DFT results

crystal; symmetry; case; method; remark; result; experimental value
monoclinic Cd₂InAl₃O₈; Cm, monoclinic; substitutional Ag impurity at the Cd site (AgCd) (site 2 of 2), sublattice concentration 1/4; r2SCAN+D3(BJ); doubtful; calculated max. energy gap near EF 1.157 eV; -
4H-SiC; -; substitutional Ti impurity at the Si site (TiSi) (site 1 of 2), 6.25% Ti-doped; DFT-HSE06; -; "calculated max. energy gap near EF 3.192 eV; calculated HOMO-LUMO gap 3.192 eV"; undoped SiC (4H, P63mc): band gap = 3.26 eV (300 K)
cubic WO₃; Pm-3m, cubic; -; TASK; -; "calculated max. energy gap near EF 1.278 eV; calculated HOMO-LUMO gap 1.278 eV"; WO3 (γ, monoclinic I): band gap = 2.6 eV (298 K)
hexagonal ordered Ge₀.₇₅Si₀.₂₅C; P-6m2, hexagonal; -; r2SCAN+D3(BJ); -; "calculated max. energy gap near EF 1.760 eV; calculated HOMO-LUMO gap 1.760 eV"; -
pyrite-type SiN₂; -; substitutional B impurity at the Si site (BSi), sublattice concentration 1/16; DFT-PBEsol; -; "calculated max. energy gap near EF 4.826 eV; calculated HOMO-LUMO gap 0.000 eV"; -
monoclinic ordered Ga₀.₂₅Al₀.₇₅Sb; Pm, monoclinic; substitutional Si impurity at the Ga site (SiGa), sublattice concentration 1/4; DFT-HSE06; -; "calculated max. energy gap near EF 0.911 eV; calculated HOMO-LUMO gap 0.000 eV"; -
tetragonal Tl₆SI₄; P4/mnc, tetragonal; substitutional Te impurity at the I site (TeI), sublattice concentration 1/16; CAM-B3LYP; doubtful; "calculated max. energy gap near EF 2.729 eV; calculated HOMO-LUMO gap 2.729 eV"; undoped Tl6SI4 (P4/mnc): band gap = 2.04 eV (direct)
orthorhombic Te₂Br; Pnma, orthorhombic; -; HSE06+D3(BJ); -; "calculated max. energy gap near EF 0.668 eV; calculated HOMO-LUMO gap 0.668 eV"; Te2Br (phase not stated): band gap = 0.6 eV (single crystal, electrical conductivity vs temperature)
MgCd5SeTe5; Pm; neutral Te vacancy (site 1 of 5), 24-atom cell; DFT-HSE06; -; "calculated max. energy gap near EF 1.614 eV; calculated HOMO-LUMO gap 1.614 eV"; -
tetragonal SrTiO3; I4/mcm; Ru substituting for Sr, 1 in 8; DFT-r2SCAN; -; "calculated max. energy gap near EF 1.186 eV; calculated HOMO-LUMO gap 0.837 eV"; undoped SrTiO3 (perovskite, I4/mcm): band gap = 3.22 eV (single crystal, 8 K, photoluminescence)
hexagonal CaPdO₃; P6₃22, hexagonal; neutral vacant Pd site (VPd), 30 atoms per supercell; TASK; -; "calculated max. energy gap near EF 1.321 eV; calculated HOMO-LUMO gap 0.000 eV"; -
Li7AuN2; Cmmm; -; HSE12s; -; "calculated max. energy gap near EF 0.335 eV; calculated HOMO-LUMO gap 0.335 eV"; -